Calculations on P_S (site 1 of 3) in Pt4TiS3Se7 in P3m1 (on 1 of 9 sublattice sites) with HSEsol yield a density of states within about 0.4 eV of the Fermi level of 0.096 states/eV per atom.

With r²SCAN, we obtain for ordered Rb0.5Na0.5Mg0.75Cd0.25Bi in Fmm2 (remark: doubtful) a hole mass (harmonic mean over directions) of 0.439 m_e.

Calculations on Te_S (next to 1 Ca and 3 Mo) in Chevrel phase Mo6CaS8 (on 1 of 16 sublattice sites) with HSE (remark: doubtful: the average over energy may be far from the value at the Fermi level itself, and can even change the other way) yield a density of states within about 0.4 eV of the Fermi level of 0.208 states/eV per atom.

Measurements on bulk Sb2SeTe2 (alloy, R-3m) find a band gap of 0.42 eV (98 K, FTIR). Calculations on a sheet of Sb2SeTe2 in P21/m (1-layer slab) with r2SCAN+D3(BJ) yield a calculated smallest direct gap of 1.056 eV.

With HSE, we obtain for As_N in BeCN2 in I-42d (on 1 of 24 sublattice sites) a lattice constant a of 7.933 Å, a lattice constant c of 5.045 Å, a mean distance from the doped site to its nearest neighbour of 1.717 Å and a change in volume per atom of 4.803 %.

Calculations on Be2Zn2Te3S in Cm with mTASK yield a mean electron effective mass of 0.33 electron masses.

Calculations on ordered Rb2S0.5Te0.5 in R-3m with DD-RSH-CAM yield a calculated band gap of 3.59 eV.

Calculations on FeCsI2Br in C2/m with SCAN+rVV10 yield a calculated band gap of 0.15 eV.

With N12-SX, we obtain for ordered Zn0.25Cd0.5Hg0.25Te in P-42m (remark: doubtful: it includes the strain energy of another functional's geometry) an energy of mixing from ZnHg3Te4 and ZnCd3Te4 in the P-43m structure of 0.802 meV/atom.

Calculations on Hg_In (9-fold site) in In5PtY3 in P31m (on 1 of 15 sublattice sites) with r2SCAN+rVV10 yield a substitution energy of -0.06 eV.

Calculations on Nb2Zr2C3 in C2/m with PET-OMAD-S (machine-learned potential) yield a bulk modulus of 190 GPa.

With HSE, we obtain for a (11-20)-oriented ZnCd2SSe2 surface in P3m1 (thickness t = 10.3 Å) a calculated smallest direct gap of 2.424 eV.